| formula | space group | case | theory | remark | result | measured |
|---|---|---|---|---|---|---|
| Pd | - | -1% biaxial strain parallel to (110) | PBEsol | - | ρ 12.26 g/cm^3; mean nearest-neighbour distance 2.711 Å; d_min(Pd–first shell) 2.711 Å; longest Pd–X distance (X = first-shell neighbor) 2.772 Å; (110) out-of-plane strain 1.223 % | unstrained Pd (fcc (A1), Fm-3m): density = 12.1 g/cm³ |
| Cu3Au-type MnZn3 | - | magnetic moments reversed on every other (001) plane | PBE | - | volume 13.8 Å3/atom | MnZn3 (Pm-3m): volume = 14.38 Å³/atom (diffraction) |
| MoSSe | - | 2D slab | WC | - | theoretical energy gap 1.54 eV | - |
| monoclinic ordered Ge0.5Si0.5O2 | P2_1/c | - | PBE+D3(BJ) | doubtful: it includes the strain energy of another functional's geometry | configurational energy (Pmn21 ordering taken as zero) -10.60 meV/atom | - |
| tetragonal LaMn4In8 | I4/mmm | - | PW91 | - | N(E) within ~0.4 eV of E_F 0.668 states/eV per atom; spin polarisation near the Fermi level -35.36 %; maximum spin magnetic moment on a single atom 2.789 μ_B | - |
| orthorhombic ordered Mg0.5Zn0.5O | Imma | - | r²SCAN | - | volume 9.5 Å3/atom | - |
| GeSi2 | P-3m1 | +3.6% biaxial strain in the (0001) plane | Tersoff (force field) | - | lowest optical phonon frequency at Γ (imaginary shown as negative) 104.8 cm⁻¹ | - |
| tetragonal PbCu2 | I4/mmm | - | r²SCAN | - | ρ 10.66 g/cm^3; mean nearest-neighbour distance 2.630 Å; lattice parameter a 3.275 Å; unit cell dimension c 9.710 Å; mean Pb-site bond distance (CN = 14) 3.083 Å | - |
| Hf2TaNbC4 | C2/m | -1.5% biaxial strain in the (001) plane | PBEsol | - | theoretical energy gap 0.00 eV | - |
| hexagonal Cd3BiNAs2 | P-6m2 | - | PBE | - | theoretical energy gap 0.00 eV | - |
| rhombohedral ZnGePAs | R3m | P = 2 GPa | PBE+D3 | - | volume 21.1 Å3/atom | - |
| Sn4As3 | R-3m | +1.2% uniaxial strain along [1-100] | optB88-vdW | - | strain energy 0.968 meV/atom; uniaxial stress (+ tensile, − compressive) 0.822 GPa | - |
| tetragonal FeCo3 | P4/mmm | - | r²SCAN | - | N(E) within ~0.2 eV of E_F 0.713 states/eV per atom; Fermi velocity averaged over the Fermi surface 3.875 10⁵ m/s; spin polarisation near the Fermi level -63.21 %; maximum spin magnetic moment on a single atom 2.853 μ_B | - |
| tetragonal Li2VNbO6 | P4/m | using the Li2TaNbO6 cell parameters | PBEsol | doubtful | reciprocal of the direction-averaged inverse hole effective mass 1.827 mₑ | - |
| orthorhombic OsPAs | Pmn2_1 | - | MACE-MPA-0 (machine-learned potential) | - | formation energy from the elements -0.38 eV/atom | - |
| orthorhombic ordered Sc0.75Al0.25N | Cmmm | uniaxial strain ε = +2% along [001] | HSE06 | - | theoretical energy gap 1.20 eV | - |